Simulation summary

TPSS gives ordered Rb0.5Na0.5MgBi (space group P4mm, #99) (remark: doubtful: the gap is so narrow that the bands may be inverted) an average electron effective mass of 0.05 mₑ. PET-OMat-S+D3(BJ) (machine-learned potential) gives rhombohedral tungsten disulfide an average κL at 300 K of 124.2 W/(m K), a phonon thermal conductivity κph in the plane normal to c at 300 K of 185.1 W/(m K), a c-axis κ_lat at 300 K of 2.594 W/(m K) and a mean κ_lat of the monoisotopic crystal at T = 300 K of 168.3 W/(m K). When WS2 (P63/mmc) is measured, the thermal conductivity is 53 W/(m K) (bilayer), the thermal conductivity is 124 W/(m K) (in the basal plane, 295 K) and the thermal conductivity is 2.9 W/(m K) (along c, 295 K, frequency-domain thermoreflectance).